{"formula": "NaCl-type ThC", "xc": "optB86b-vdW", "V/N [Å^3/atom]": 19}
{"formula": "calcite-type FeBO₃", "sg": "R-3c", "xc": "PBEsol", "V/N [Å^3/atom]": 9, "observed": "volume = 8.95 Å³/atom (diffraction)"}
{"formula": "Na₃MoO₄Cl", "sg": "P4/nmm", "xc": "AM05", "V/N [Å^3/atom]": 17, "observed": "volume = 16.66 Å³/atom (296 K, diffraction)"}
{"formula": "K3Ta2AsSe11", "sg": "Cc", "xc": "HSE06", "V/N [Å^3/atom]": 30, "observed": "volume = 27.78 Å³/atom (diffraction)"}